{"formula": "Pd2HfGa", "sg": "Fm-3m", "xc": "PBE0", "atomic volume [Å³/atom]": 16}
{"formula": "TlPbI3", "sg": "Cmcm", "observed": "volume 40.81 Å³/atom (diffraction)", "xc": "r2SCAN", "atomic volume [Å³/atom]": 42}
{"formula": "rhombohedral Bi", "sg": "R-3m", "observed": "volume 35.38 Å³/atom (diffraction)", "xc": "revPBE+D3", "atomic volume [Å³/atom]": 34}
{"formula": "alpha-VIr", "sg": "Cmmm", "observed": "a = 5.791, b = 6.756, c = 2.796 Å (diffraction, on the paper's own axes)", "xc": "PBEsol", "lattice parameter a [Å]": 5.764, "unit-cell edge length b [Å]": 6.671, "lattice parameter c [Å]": 2.780}
{"formula": "ferroelectric LiTaO3", "sg": "R3c", "observed": "volume 10.57 Å³/atom (293 K, diffraction)", "xc": "AM05", "atomic volume [Å³/atom]": 11}
{"formula": "CsCl-type HfRh", "case": "at the r2SCAN geometry", "xc": "RPA", "energy of cohesion [eV per atom]": 6.84}
{"formula": "K2Si4O9", "sg": "P63/m", "observed": "volume 12.00 Å³/atom (diffraction)", "xc": "r2SCAN+rVV10", "atomic volume [Å³/atom]": 12}
{"formula": "layered perovskite Sr2TiO4", "observed": "volume 13.58 Å³/atom (diffraction)", "xc": "r2SCAN+D4", "atomic volume [Å³/atom]": 14}
{"formula": "dwornikite (NiSO4·H2O)", "observed": "bulk modulus 63.4 GPa (single crystal, single-crystal XRD in a diamond-anvil cell to 2.3 GPa)", "xc": "BEEF-vdW, Reuss's bound, as under hydrostatic pressure", "compression modulus [GPa]": 56}
{"formula": "AgSbO3", "sg": "Fd-3m", "observed": "volume 13.44 Å³/atom (298 K, diffraction)", "xc": "rev-vdW-DF2", "atomic volume [Å³/atom]": 14}
{"formula": "D024 ZrPd3", "observed": "volume 15.74 Å³/atom (diffraction)", "xc": "MACE-MPA-0 (a learned potential that was trained on PBE), at its own relaxed structure and not DFT's", "atomic volume [Å³/atom]": 16}
{"formula": "CoGa3", "sg": "P42/mnm", "observed": "formation enthalpy -118 kJ/mol (give or take 0.023, by high-temperature direct synthesis calorimetry)", "xc": "r2SCAN", "E_f [eV per atom]": -0.2}
{"formula": "rock-salt KCl", "sg": "Fm-3m", "observed": "volume 31.15 Å³/atom (diffraction)", "xc": "PBE+D3", "atomic volume [Å³/atom]": 31}
{"formula": "K2AgIn3Se6", "sg": "C2/c", "xc": "r2SCANh", "lattice parameter a [Å]": 11.801, "unit-cell edge length b [Å]": 11.783, "lattice parameter c [Å]": 21.347, "crystallographic angle β [°]": 98.19}
{"formula": "half-Heusler GdPdBi", "xc": "optB88-vdW", "Gd spin moment [μB]": 6.94}
{"formula": "FeI2", "sg": "P-3m1", "observed": "formation enthalpy -113 kJ/mol (298 K)", "xc": "rVV10", "E_f [eV per atom]": -0.1}
{"formula": "NbN", "sg": "Fm-3m", "xc": "r2SCAN", "elastic stiffness c66 [GPa]": 75.0}
{"formula": "TiBr4", "sg": "Pa-3", "observed": "a = 11.27 Å (D1_1 (SnI4 type), diffraction)", "xc": "r2SCAN0", "lattice parameter a [Å]": 11.495}
{"formula": "Sm2Ti2O5S2", "sg": "I4/mmm", "case": "at the r2SCAN geometry", "observed": "band gap 2.13 eV", "xc": "DD-r2SCANH", "remark": "4f levels left out", "calculated band gap [eV]": 2.3}
{"formula": "BaSrTi2O6", "sg": "Fm-3m", "case": "at the r2SCAN geometry", "observed": "Ba0.5Sr0.5TiO3 (alloy, Pm-3m): optical gap 3.2 eV (film, spin-coated at 8000 rpm on Si, annealed at 850 C, Tauc plot from reflectance)", "xc": "r2SCANh", "calculated band gap [eV]": 3.0}
{"formula": "IrSi3", "sg": "P63mc", "xc": "optB86b-vdW", "E_f [eV per atom]": 0.1}
{"formula": "berthierite (FeSb2S4)", "observed": "volume 21.65 Å³/atom (diffraction)", "xc": "revPBE", "remark": "it relaxed far from the starting structure", "atomic volume [Å³/atom]": 25}
{"formula": "cubic CoSe2", "observed": "volume 16.76 Å³/atom (diffraction)", "xc": "vdW-DF3-opt2", "atomic volume [Å³/atom]": 16}
{"formula": "Mg2Cu", "sg": "Fddd", "observed": "formation enthalpy -29 kJ/mol, or -0.099 eV per atom (by calorimetry)", "xc": "MS2", "E_f [eV per atom]": -0.1}
{"formula": "SrO2", "sg": "I4/mmm", "observed": "volume 13.76 Å³/atom (diffraction)", "xc": "BLYP", "atomic volume [Å³/atom]": 15}
{"formula": "brucite Mg(OH)2", "sg": "P-3m1", "observed": "bulk modulus 42 GPa (quasi-hydrostatic compression)", "xc": "r2SCAN+D3", "compression modulus [GPa]": 62}
{"formula": "Nb2SnC MAX phase", "sg": "P63/mmc", "observed": "a = 3.247, c = 13.771 Å (293 K, powder X-ray diffraction)", "xc": "RPBE", "lattice parameter a [Å]": 3.281, "lattice parameter c [Å]": 14.000}
{"formula": "Cs2Ag2TiS4", "sg": "P42/mcm", "observed": "optical gap 2.44 eV (at an unstated temperature, from optical measurements)", "xc": "AM05", "calculated band gap [eV]": 1.5}
{"formula": "rock-salt RbF", "sg": "Fm-3m", "observed": "formation enthalpy -549 kJ/mol, or -2.85 eV/atom (298 K)", "xc": "RPBE", "E_f [eV per atom]": -2.6}
{"formula": "K6Yb3P5S20", "sg": "C2/c", "xc": "PBEsol", "lattice parameter a [Å]": 27.111, "unit-cell edge length b [Å]": 12.559, "lattice parameter c [Å]": 25.168, "crystallographic angle β [°]": 118.02}
{"formula": "Cs3As", "sg": "P63cm", "observed": "volume 46.77 Å³/atom (293 K, diffraction)", "xc": "RPBE", "atomic volume [Å³/atom]": 56}
{"formula": "K3Nb2AsSe11", "sg": "Cc", "xc": "HSE06+D3", "lattice parameter a [Å]": 14.626, "unit-cell edge length b [Å]": 12.547, "lattice parameter c [Å]": 9.734, "crystallographic angle β [°]": 100.69}